Calculated properties

compound	symmetry	case	measured	theory	remark	computed width of the largest electronic gap close to E$_{F}$ [eV]	computed gap between the highest occupied and lowest unoccupied levels [eV]
ordered Ga$_{1.5}$Al$_{0.5}$O$_{3}$	R3	-	Ga1.5Al0.5O3 (alloy, monoclinic beta, C2/m): band gap = 5.15 eV (film, XPS energy loss onset)	r²SCAN	-	4.200	4.200
Al$_{2}$BiScO$_{6}$	R3	neutral Sc vacancy, calculated in a cell of 40 atoms	-	LDA	doubtful: the moment doesn't fit the electron count, so bands are partly filled on this k-mesh	3.006	0.000